First-principles data

At the HSE06@PBE level, an ultrathin sheet of BiSbTe$_3$ shows a valence band maximum below the vacuum level of 5.43 eV.

According to AM05, the (010) facet of barium silver tin selenide BaAg$_2$SnSe$_4$ [I222, orthorhombic] (d$_{slab}$ = 7.4 Å) has a valence band maximum below the vacuum level of 5.19 eV.

At the PBE+D3(BJ) level, an ultrathin sheet of 6H-CdI$_2$ [P$\bar{3}$m1, trigonal] (number of layers: 4) shows a valence band maximum below the vacuum level of 6.23 eV.

At the LDA level, an ultrathin sheet of WSSe [Cm, monoclinic] (number of layers: 2) shows a valence band maximum below the vacuum level of 4.99 eV.

Measurements on SrF2 (Fm-3m) find an ionisation energy of 10.96 eV (printed as work function, counted from valence band top). According to PBEsol+D3(BJ), the (111) facet of cubic SrF$_2$ (d$_{slab}$ = 16.6 Å) has a valence band maximum below the vacuum level of 7.40 eV.

According to HSE06, the (11$\bar{2}$0) facet of gallium aluminum antimonide GaAl$_2$Sb$_3$ [P3m1, trigonal] (d$_{slab}$ = 6.5 Å) has a valence band maximum below the vacuum level of 5.25 eV.

At the PBE+D3(BJ) level, an ultrathin sheet of ordered W$_{0.5}$Mo$_{0.5}$Se$_2$ [C2/m, monoclinic] (1 monolayer) shows a valence band maximum below the vacuum level of 5.17 eV.

At the PBEsol level, the (100) facet of ordered In$_{0.4}$Ga$_{0.6}$As [C2, monoclinic] (d$_{slab}$ = 18.5 Å) shows a valence band maximum below the vacuum level of 4.77 eV.

According to PBE, the (110) facet of ordered Si$_{1.5}$Ge$_{0.5}$C [C222$_1$, orthorhombic] (d$_{slab}$ = 4.5 Å) has a valence band maximum below the vacuum level of 4.24 eV.

According to WC, the (010) facet of lanthanum scandium indium oxide La$_2$ScInO$_6$ [P2$_1$/c, monoclinic] (d$_{slab}$ = 8.8 Å) has a valence band maximum below the vacuum level of 5.63 eV.

According to HSE06, $\mathrm{Sn_{Zn}}$ (q = 0) in a sheet of tin zinc oxide Sn$_2$ZnO$_3$ (36 atoms per supercell) (remark: doubtful) has a valence band maximum below the vacuum level of 5.82 eV.

According to r2SCAN, the (11$\bar{2}$0) facet of aluminum oxide Al$_2$O$_3$ [R3m, rhombohedral] (d$_{slab}$ = 9.0 Å) has a valence band maximum below the vacuum level of 6.96 eV.

According to r²SCAN+rVV10, an ultrathin sheet of CrSiTe$_3$ [R$\bar{3}$, rhombohedral] (number of layers: 2) has a valence band maximum below the vacuum level of 5.23 eV.

At the LDA level, the (10$\bar{1}$0) facet of ordered PbS$_{0.75}$Se$_{0.25}$ [R$\bar{3}$m, rhombohedral] (d$_{slab}$ = 3.6 Å) shows a valence band maximum below the vacuum level of 4.76 eV.

According to HSE06@PBE, the (100) surface of BaCdSbF [P4/nmm] (9.3 Å film) has a valence band maximum below the vacuum level of 3.52 eV.

According to HSE06+D3(BJ), an ultrathin sheet of Bi$_2$Sb$_4$Se$_9$ has a valence band maximum below the vacuum level of 5.81 eV.

According to rev-vdW-DF2, an ultrathin sheet of ordered WS$_{1.5}$Se$_{0.5}$ [Pm, monoclinic] (number of layers: 2) (remark: doubtful) has a valence band maximum below the vacuum level of 4.73 eV.

According to PBEsol, the (11$\bar{2}$0) facet of ordered Ga$_{0.75}$Al$_{0.25}$As [P3m1, trigonal] (d$_{slab}$ = 6.0 Å) has a valence band maximum below the vacuum level of 5.38 eV.

At the PBE+D3(BJ) level, an ultrathin sheet of W$_3$S$_4$Se$_2$ [Cm, monoclinic] (number of layers: 4) (remark: doubtful) shows a valence band maximum below the vacuum level of 3.80 eV.

As measured, the (10-10) surface of ZnO (P63mc) has an ionisation energy of 7.82 eV ((10-10) face). At the PBEsol level, the (10$\bar{1}$0) facet of zinc oxide ZnO (d$_{slab}$ = 14.2 Å) shows a valence band maximum below the vacuum level of 5.75 eV.

According to PBE, the (100) surface of Sr4As2O [I4/mmm] (9.7 Å film) has a valence band maximum below the vacuum level of 2.62 eV.

According to LDA, a sheet of γ-InSe [R3m] (2 layers) has a valence band maximum below the vacuum level of 5.77 eV.

At the PBE+D3(BJ) level, a sheet of AlCl3 [C2/m] (2 layers) shows a valence band maximum below the vacuum level of 7.82 eV.

When the (111) surface of Cu2O (Pn-3m) is measured, the ionisation energy is 5.78 eV ((111) face, 90 K, 6 eV laser photoemission). According to PBEsol, the (111) facet of copper oxide Cu$_2$O [Pn$\bar{3}$m, cubic] (d$_{slab}$ = 9.8 Å) has a valence band maximum below the vacuum level of 4.87 eV.